Calculated properties

Calculations on MoPAs (space group Cmc21) (+3.6% uniaxial strain along [100]) with GGA-PBE yield a cell volume per atom of 16 A^3/atom.
With PBE+D3(BJ), we obtain for NbPBr (space group P6̄m2, no. 187) (+0.75% biaxial strain in the (0001) plane) a cell volume per atom of 20 A^3/atom.
With MACE-MPA-0 (machine-learned potential), we obtain for AlZnCuP₂ (space group Pmmm, no. 47) a cell volume per atom of 19 A^3/atom.
With GGA-PBE, we obtain for Ga₅CoSc (space group P4/mmm, no. 123) a cell volume per atom of 16 A^3/atom.
With PET-OMat-S (machine-learned potential), we obtain for VScLa₂O₆ (space group P4/mmm, no. 123) a cell volume per atom of 13 A^3/atom.
With GGA-PBE, we obtain for NbTaHfN₃ (space group Imm2, no. 44) (+1.2% uniaxial strain along [001]) a cell volume per atom of 11 A^3/atom.
With GGA-PBEsol, we obtain for ScGaLu₂O₆ (space group P6̄m2, no. 187) a cell volume per atom of 13 A^3/atom.
With GGA-PBEsol, we obtain for B1 LaSe a cell volume per atom of 27 A^3/atom. Experiment gives it a volume of 27.82 Å³/atom (diffraction).
With rigid-ion Morse (force field), we obtain for Zr₃TiO₈ (space group I4/mmm, no. 139) (at 4 GPa) a cell volume per atom of 11 A^3/atom.
With GGA-PBEsol, we obtain for TiNb₂HfC₄ (space group C2/m, no. 12) (+2.4% biaxial strain in the (001) plane) a cell volume per atom of 11 A^3/atom.
With GGA-PBE, we obtain for BaSb2O6 (space group P-31m) (+2.4% biaxial strain in the (0001) plane) a cell volume per atom of 17 A^3/atom. Experimentally, unstrained BaSb2O6 (P-31m) has a volume of 15.59 Å³/atom (294 K, diffraction).
With GGA-PBEsol, we obtain for NaLaTi2O6 (space group I-42m) (+1.2% biaxial strain in the (100) plane) a cell volume per atom of 12 A^3/atom.
Calculations on AlGa₃N₄ (space group Cm, no. 8) (Cm order with 29% unlike pairs) with PET-MAD-S 1.6 (machine-learned potential) yield a cell volume per atom of 11 A^3/atom.
Calculations on GaInN₂ (space group P3m1, no. 156) (at 3 GPa) with GGA-PBEsol yield a cell volume per atom of 13 A^3/atom.
Calculations on TiZrH₂ (space group Pmmm, no. 47) (+1% uniaxial strain along [010]) with GGA-PBEsol yield a cell volume per atom of 11 A^3/atom.
With GGA-PBE, we obtain for CeAsO (space group P4/nmm, no. 129) a cell volume per atom of 18 A^3/atom.
With r²SCAN, we obtain for Ge₅C₃ (space group P4̄3m, no. 215) (+2% uniaxial strain along [001]) a cell volume per atom of 15 A^3/atom.
With GGA-PBEsol, we obtain for NbTa₂P₃ (space group P6̄2c, no. 190) a cell volume per atom of 18 A^3/atom.
Calculations on Ta6CN2 (space group P-31m) (P-31m order with 33% unlike pairs) with PET-OMat-S (machine-learned potential) yield a cell volume per atom of 14 A^3/atom.
With PBE+U, we obtain for Cr₂LiIO₆ (space group P3̄1m, no. 162) a cell volume per atom of 11 A^3/atom.
With PET-OMat-S (machine-learned potential), we obtain for B₃AlP₂As₂ (space group Cm, no. 8) a cell volume per atom of 15 A^3/atom.
With PET-MAD-S 1.6 (machine-learned potential), we obtain for Zr3TiN4 (space group P4/mmm) a cell volume per atom of 12 A^3/atom.
With r²SCAN, we obtain for Sn₂GeGa₅ (space group P3m1, no. 156) a cell volume per atom of 24 A^3/atom.
With EAM (force field), we obtain for CuAg (space group P3m1, no. 156) (-0.75% biaxial strain in the (11-20) plane) a cell volume per atom of 14 A^3/atom.